NbWAsP3 in Cm / GGA-PBEsol / shortest As nearest-neighbour distance 2.567 angstrom / longest center-to-vertex distance in the As coordination polyhedron 2.852 angstrom
IrCo3GeSi3 in R3, +3% axial strain in the [11-20] direction / GGA-PBEsol / strain energy Es 7.661 meV per atom / uniaxial tensile stress (negative in compression) 6.887 GPa
FeAsS in P21/c, (100)-plane biaxial strain: -4.5% / GGA-PBE (remark: doubtful) / harmonic average of the effective mass of holes over crystal directions 0.943 m_0 / strain energy Es 80.92 meV per atom / average in-plane stress (tensile positive) -21.57 GPa
WMo3S3Se5 in P3m1 / PBE+D3(BJ) (remark: doubtful: the gap is so narrow that the bands may be inverted) / electron effective mass m* 0.71 m_0
intermetallic FeCo3Ni in Cm, (001)-plane biaxial strain: -2.25% / GGA-PBEsol / cell length a 7.952 angstrom / length of lattice vector b 2.398 angstrom / cell parameter along the c axis 6.072 angstrom / calculated density 9.389 g/cm^3 / average nearest-neighbor distance 2.394 angstrom / shortest Co nearest-neighbour distance 2.388 angstrom
In8AsPSb6 in Imm2, +1.5% uniaxial strain along [100] / r²SCAN / longest center-to-vertex distance in the Sb coordination polyhedron 2.856 angstrom / mean ε_trans -0.435 %
Ga4GeTe8 in C2/m / PBE+D3(BJ) / average Te-site bond length (first coordination sphere) 2.814 angstrom
indium gallium aluminum antimonide In2Ga3AlSb6 in Pmm2, (100)-plane biaxial strain: +1.2% / GGA-PBEsol (remark: doubtful) / strain energy Es 2.433 meV per atom
potassium lanthanum zirconium oxide KLaZr2O6 in Pmm2 / GGA-PBE / minimum optical phonon frequency ω_min at the Γ point (imaginary modes negative) 46.38 cm⁻¹ / average high-frequency dielectric constant 4.656 / mean long-wavelength refractive index 2.158
Fe2PtNi in P2/m / RPBE (remark: doubtful: it includes the strain energy of another functional's geometry) / formation enthalpy -0.10 eV/atom
GeGaSbSe4 in I-4m2 / GGA-PBEsol / formation enthalpy -0.21 eV/atom
Si2GeO6 in C222, -2% axial strain in the [100] direction / PBEsol+D3 (remark: doubtful) / harmonic average of the effective mass of holes over crystal directions 2.432 m_0
tungsten titanium vanadium oxide WTi2VO8 in Pmmm / GGA-PBE / cell length a 2.924 angstrom / length of lattice vector b 6.598 angstrom / cell parameter along the c axis 6.724 angstrom / calculated density 5.869 g/cm^3 / average nearest-neighbor distance 1.969 angstrom / shortest O nearest-neighbour distance 1.949 angstrom
K2ZrMoS6 in P4/mmm, at 6 GPa / PET-OMat-S (machine-learned potential) / average volume per atom 22.1 Å^3/atom
intermetallic RuNiGaAl in P4mm, (001)-plane biaxial strain: -1% / GGA-PBEsol / out-of-plane strain normal to (001) 0.920 %
cadmium hafnium oxide CdHfO3 in R3c, lattice fixed to that of ZnHfO3 / HSE06@PBE / calculated band-gap energy 4.61 eV
TiNbCSi in R3m, at p = 6 GPa / LDA / mean density of states in a window of roughly ±0.2 eV centred on EF 0.588 states/eV per atom / average vF 4.216 10⁵ m/s
antifluorite Li2Te, at p = 1.5 GPa / GW (G₀W₀@PBE) / calculated band-gap energy 3.67 eV
SiC in R-3m, +0.8% axial strain in the [11-20] direction / SevenNet-l3i5 (machine-learned potential) / minimum optical phonon frequency ω_min at the Γ point (imaginary modes negative) 231.3 cm⁻¹
SiO2 in Cc, -2.4% axial strain in the [010] direction / GGA-PBEsol / strain energy Es 1.559 meV per atom / uniaxial tensile stress (negative in compression) -1.024 GPa
Ag in R-3m / SCC-DFTB (tight binding) / calculated band-gap energy 0.00 eV [experiment: Ag (Fm-3m): band gap = 0 eV (a metal, no gap)]
NaBaFeF6 in P-31c / PBE+U / cell length a 5.698 angstrom / cell parameter along the c axis 10.83 angstrom
ordered Si0.5Ge0.25Sn0.25 in P3m1, -3% axial strain in the [11-20] direction / PET-OMat-S (machine-learned potential) / average volume per atom 24.4 Å^3/atom
intermetallic VFe2Al in Fm-3m / WC / minimum optical phonon frequency ω_min at the Γ point (imaginary modes negative) 253.5 cm⁻¹
magnesium zinc oxide Mg5ZnO6 in Cmmm, at p = 7.5 GPa / GGA-PBEsol / longest center-to-vertex distance in the Zn coordination polyhedron 2.114 angstrom / volumetric change -4.071 %
rutile HfO2 in P42/mnm, +2.4% axial strain in the [100] direction / GGA-PBE / strain energy Es 2.987 meV per atom / uniaxial tensile stress (negative in compression) 3.323 GPa
β-quartz GeO2 in P6222, at 4 GPa / GGA-PBE (remark: doubtful) / harmonic average of the effective mass of holes over crystal directions 3.536 m_0
hafnium vanadium oxide HfVO4 in Cmmm, -0.5% axial strain in the [001] direction / GGA-PBE / net spin moment 0.17 μB per atom
intermetallic Au3Pd2Cu2Al2 in P3m1 / EAM (force field) (remark: without LO-TO splitting) / highest Γ-point phonon frequency 237 cm⁻¹
silver bromide AgBr in Fm-3m, lattice fixed to that of AgCl / GGA-PBEsol / B0 97 GPa [experiment: unstrained AgBr (rock salt, Fm-3m): bulk modulus = 40.6 GPa (298 K, adiabatic, ultrasonic pulse)]
CsCl-type LiPd in Pm-3m / MACE-MPA-0 (machine-learned potential) / B0 61 GPa
zirconium selenide ZrSe2, free-standing 2D crystal, uniaxial Δa/a0 = +2.4%, with a the shortest lattice vector / GFN1-xTB (tight binding) / minimum optical phonon frequency ω_min at the Γ point (imaginary modes negative) 102.0 cm⁻¹